{"formula": "NaLa3In2Se8", "sg": "Cmc21", "xc": "r2SCAN", "volume per atom [Å³/atom]": 26.9}
{"formula": "NbMo2Ge2", "sg": "P4/mbm, tetragonal", "xc": "r2SCAN", "volume per atom [Å³/atom]": 15.7}
{"formula": "Mg3B2O2", "sg": "R-3m", "xc": "rev-vdW-DF2", "volume per atom [Å³/atom]": 9.6}
{"formula": "tantalum oxytribromide", "sg": "C2/m, monoclinic", "xc": "r2SCAN+rVV10", "volume per atom [Å³/atom]": 25.8}
{"formula": "CaPr2YZn2", "sg": "P21/m, monoclinic", "xc": "r2SCAN", "volume per atom [Å³/atom]": 28.3}
{"formula": "AlTiBO5", "sg": "Pnnm, orthorhombic", "xc": "r2SCAN+U", "volume per atom [Å³/atom]": 10.3}
{"formula": "YCu2ScTe4", "sg": "P2/m, monoclinic", "xc": "r2SCAN+rVV10", "volume per atom [Å³/atom]": 26.8}
{"formula": "Cr3Re2C4", "sg": "R3m, rhombohedral", "xc": "PBEsol", "volume per atom [Å³/atom]": 9.2}
{"formula": "sodium azide", "sg": "R-3m, rhombohedral", "xc": "r2SCAN", "volume per atom [Å³/atom]": 14.3}
{"formula": "KPtBi", "sg": "P21/m", "xc": "r2SCAN", "volume per atom [Å³/atom]": 30.1}
{"formula": "K2Na2Ta3WO12", "sg": "R3m, rhombohedral", "xc": "r2SCAN", "volume per atom [Å³/atom]": 12.3}
{"formula": "Ba4Al8O15", "sg": "P6322", "xc": "r2SCANh", "volume per atom [Å³/atom]": 15.1}
{"formula": "Ni9In7Ga2", "sg": "P6/mmm", "xc": "r2SCAN", "volume per atom [Å³/atom]": 16.3}
{"formula": "YPt3O6", "sg": "Cmmm, orthorhombic", "xc": "PBEsol", "volume per atom [Å³/atom]": 12.1}
{"formula": "BaCdO2", "sg": "Pnma, orthorhombic", "experiment": "volume 16.86 Å³/atom (diffraction)", "xc": "HSE06", "volume per atom [Å³/atom]": 16.9}
{"formula": "NbCu3", "sg": "P4/nmm, tetragonal", "xc": "r2SCAN", "volume per atom [Å³/atom]": 13.2}
{"formula": "GaS2", "sg": "R3m, rhombohedral", "xc": "rev-vdW-DF2", "volume per atom [Å³/atom]": 24.1}
{"formula": "BeH2", "sg": "Ibam", "xc": "HSE06+D3", "volume per atom [Å³/atom]": 9.3}
{"formula": "TaWNi2B2", "sg": "Pmn21", "xc": "r2SCAN", "volume per atom [Å³/atom]": 10.5}
{"formula": "BaPd5Sb4", "sg": "C2/m", "xc": "r2SCAN", "volume per atom [Å³/atom]": 24.3}
{"formula": "LaY3O6", "sg": "Ia-3", "xc": "HSE06", "volume per atom [Å³/atom]": 15.7}
{"formula": "Cs3CuO3", "sg": "P21/c, monoclinic", "xc": "r2SCAN+U", "volume per atom [Å³/atom]": 22.9}
{"formula": "MgZn3Sb8O16", "sg": "C222, orthorhombic", "xc": "r2SCAN+rVV10", "volume per atom [Å³/atom]": 15.2}
{"formula": "copper tungstate", "sg": "P-1, triclinic", "xc": "r2SCAN+U", "volume per atom [Å³/atom]": 14.5}